Simulation summary

At the r2SCAN meta-GGA level, Sr2PtAl (R3m) shows a lattice parameter a of 4.335 Å, a cell parameter along the c axis of 25.12 Å, a mass density of 4.841 g/cm^3, a mean NN distance of 2.909 Å, a d_min(Al–first shell) of 2.503 Å and a distance from aluminum to the furthest atom in its first coordination sphere of 2.503 Å.
At the r2SCAN+rVV10 level, PbZnS₂ (Pmn2₁) (pressure: 2 GPa) shows a lattice parameter a of 3.914 Å, a lattice parameter b of 11.16 Å, a cell parameter along the c axis of 4.312 Å, a mass density of 5.939 g/cm^3, a mean NN distance of 2.463 Å and a d_min(S–first shell) of 2.255 Å.
According to HSE06 hybrid DFT, ZnCd₂Se₃ (P3m1) (uniaxially strained by -2% along [0001]) has a lattice parameter a of 4.258 Å, a cell parameter along the c axis of 20.46 Å, a mass density of 5.447 g/cm^3, a mean NN distance of 2.554 Å, a d_min(Cd–first shell) of 2.623 Å and a distance from cadmium to the furthest atom in its first coordination sphere of 2.638 Å.
According to r2SCAN meta-GGA, PtB (P-3m1) has a lattice parameter a of 3.092 Å, a cell parameter along the c axis of 5.623 Å, a mass density of 14.69 g/cm^3 and a mean NN distance of 2.082 Å. In the lab, PtB (hexagonal, P63/mmc) shows a density of 17.25 g/cm³ (theoretical density).
At the r2SCAN meta-GGA level, Hf2Si (P63/mmc) shows a lattice parameter a of 4.719 Å, a cell parameter along the c axis of 5.660 Å, a mass density of 11.71 g/cm^3 and a mean NN distance of 2.760 Å. When Hf2Si (I4/mcm) is measured, the density is 11.685 g/cm³ (X-ray).
At the r2SCAN meta-GGA level, Si₃Ge₂Sn (I4̄m2) (uniaxially strained by -1.2% along [001]) shows a lattice parameter a of 4.032 Å, a cell parameter along the c axis of 16.94 Å, a mass density of 4.198 g/cm^3, a mean NN distance of 2.433 Å, a d_min(Sn–first shell) of 2.582 Å and a distance from tin to the furthest atom in its first coordination sphere of 2.582 Å.
According to r2SCAN meta-GGA, MgZnS₂ (Pna2₁) has a lattice parameter a of 6.775 Å, a lattice parameter b of 7.841 Å, a cell parameter along the c axis of 6.362 Å, a mass density of 3.023 g/cm^3, a mean NN distance of 2.364 Å and a d_min(Mg–first shell) of 2.439 Å.
According to r2SCAN meta-GGA, 2H-germanium (uniaxially strained by -1% along [11̄00]) has a lattice parameter a of 3.968 Å, a cell parameter along the c axis of 6.607 Å, a mass density of 5.322 g/cm^3, a mean NN distance of 2.440 Å, a d_min(Ge–first shell) of 2.440 Å and a distance from germanium to the furthest atom in its first coordination sphere of 2.468 Å. In the lab, Ge (P63/mmc) shows a = 3.986, c = 6.577 Å (nanostructure, synchrotron X-ray diffraction). In the lab, unstrained Ge (Fd-3m) shows a density of 5.323 g/cm³ (at STP).